Computed values

At the PET-OMat-S+D3(BJ) (machine-learned potential) level, trigonal tellurium (P3121) shows an atomic volume of 32.7 A^3/atom. Experimentally, it has a volume of 33.94 Å³/atom (diffraction).